Calculated properties

MgZnAl4O8 (F-43m)
functional: DFT (PBEsol)
shear sound speed (polycrystalline): 4.998 km s⁻¹
Debye temperature Θ$_D$ from the average sound velocity: 782.9 K

CuAgBr2 (P4/mmm)
functional: DFT (PBEsol)
shear sound speed (polycrystalline): 1.355 km s⁻¹
Debye temperature Θ$_D$ from the average sound velocity: 166.2 K

ordered InSb$_{0.5}$P$_{0.5}$ (#115)
functional: DFT (PBEsol)
shear sound speed (polycrystalline): 2.149 km s⁻¹
Debye temperature Θ$_D$ from the average sound velocity: 230.4 K

ordered ScAs$_{0.25}$P$_{0.75}$ (#221)
functional: DFT (PBEsol)
shear sound speed (polycrystalline): 4.056 km s⁻¹
Debye temperature Θ$_D$ from the average sound velocity: 506.2 K

InAlPAs (#156), +1.5% (0001) biaxial strain
functional: DFT (PBEsol)
shear sound speed (polycrystalline): 2.849 km s⁻¹
Debye temperature Θ$_D$ from the average sound velocity: 324.6 K

hexagonal lithium iodide
functional: DFT (PBEsol)
shear sound speed (polycrystalline): 1.140 km s⁻¹
Debye temperature Θ$_D$ from the average sound velocity: 120.8 K
experiment: LiI (Fm-3m): transverse speed of sound 1.608 km/s (isotropic speed), Debye temperature 200.5 K (calorimetric, low-temperature heat capacity)

ordered Rb$_{0.5}$K$_{0.5}$Br (#123)
functional: DFT (PBEsol)
shear sound speed (polycrystalline): 1.544 km s⁻¹
Debye temperature Θ$_D$ from the average sound velocity: 152.6 K

ordered ZnS$_{0.5}$Te$_{0.5}$ (#160), ε_[0001] = -0.5%, uniaxial
functional: DFT (PBEsol)
shear sound speed (polycrystalline): 2.306 km s⁻¹
Debye temperature Θ$_D$ from the average sound velocity: 268.4 K

antifluorite magnesium silicide, ε_[111] = +1%, uniaxial
functional: DFT (PBEsol)
shear sound speed (polycrystalline): 4.795 km s⁻¹
Debye temperature Θ$_D$ from the average sound velocity: 567.7 K
experiment: unstrained Mg2Si (Fm-3m): Debye temperature 578 K (from elastic constants, from measured elastic constants)

Ca4SO3 (Pm-3m)
functional: DFT (PBEsol)
shear sound speed (polycrystalline): 4.523 km s⁻¹
Debye temperature Θ$_D$ from the average sound velocity: 588.5 K

ordered Cd$_{0.5}$Hg$_{0.5}$S (#115)
functional: DFT (PBEsol)
shear sound speed (polycrystalline): 1.631 km s⁻¹
Debye temperature Θ$_D$ from the average sound velocity: 187.0 K

dolomite-type MgCdC$_2$O$_6$ (#148)
functional: DFT (PBEsol)
shear sound speed (polycrystalline): 3.453 km s⁻¹
Debye temperature Θ$_D$ from the average sound velocity: 528.0 K

LaLuV$_2$O$_8$ (#119)
functional: DFT (PBEsol)
shear sound speed (polycrystalline): 2.817 km s⁻¹
Debye temperature Θ$_D$ from the average sound velocity: 393.1 K

SiGe (P-6m2), -3.6% biaxial strain in the (10-10) plane
functional: DFT (PBEsol)
shear sound speed (polycrystalline): 3.458 km s⁻¹
Debye temperature Θ$_D$ from the average sound velocity: 422.1 K

Al$_3$P$_2$As (#156)
functional: DFT (PBE)
shear sound speed (polycrystalline): 4.001 km s⁻¹
Debye temperature Θ$_D$ from the average sound velocity: 474.1 K

Cu$_3$Ir (#221)
functional: PET-OMAD-S (machine-learned potential)
shear sound speed (polycrystalline): 2.216 km s⁻¹
Debye temperature Θ$_D$ from the average sound velocity: 323.5 K

Cd4TeSe3 (P-43m)
functional: PET-OMAD-S (machine-learned potential)
shear sound speed (polycrystalline): 1.578 km s⁻¹
Debye temperature Θ$_D$ from the average sound velocity: 171.0 K

ordered AlSb$_{0.75}$As$_{0.25}$ (#160)
functional: DFT (PBE)
shear sound speed (polycrystalline): 2.818 km s⁻¹
Debye temperature Θ$_D$ from the average sound velocity: 304.5 K

ordered Ba$_{0.25}$Sr$_{0.75}$S (#221)
functional: PET-OMAD-S (machine-learned potential)
shear sound speed (polycrystalline): 2.756 km s⁻¹
Debye temperature Θ$_D$ from the average sound velocity: 299.6 K

SnPbTe$_2$ (#123)
functional: DFT (PBEsol)
shear sound speed (polycrystalline): 1.970 km s⁻¹
Debye temperature Θ$_D$ from the average sound velocity: 204.5 K
experiment: Pb0.50Sn0.50Te (alloy, NaCl structure, Fm-3m): Debye temperature 181.7 K (from elastic constants, from room-temperature elastic constants)

Sc$_4$Ni$_3$PdSb$_4$ (#215)
functional: PET-OMAD-S (machine-learned potential)
shear sound speed (polycrystalline): 2.869 km s⁻¹
Debye temperature Θ$_D$ from the average sound velocity: 356.4 K

ordered Na$_{0.25}$Li$_{0.75}$I (#221)
functional: PBE+D3
shear sound speed (polycrystalline): 1.931 km s⁻¹
Debye temperature Θ$_D$ from the average sound velocity: 209.1 K

CaMg$_3$S$_4$ (#221)
functional: PET-OMAD-S (machine-learned potential)
shear sound speed (polycrystalline): 4.281 km s⁻¹
Debye temperature Θ$_D$ from the average sound velocity: 531.3 K

ScAlN2 (R-3m), -0.8% biaxial strain in the (0001) plane
functional: DFT (PBEsol)
shear sound speed (polycrystalline): 6.302 km s⁻¹
Debye temperature Θ$_D$ from the average sound velocity: 976.6 K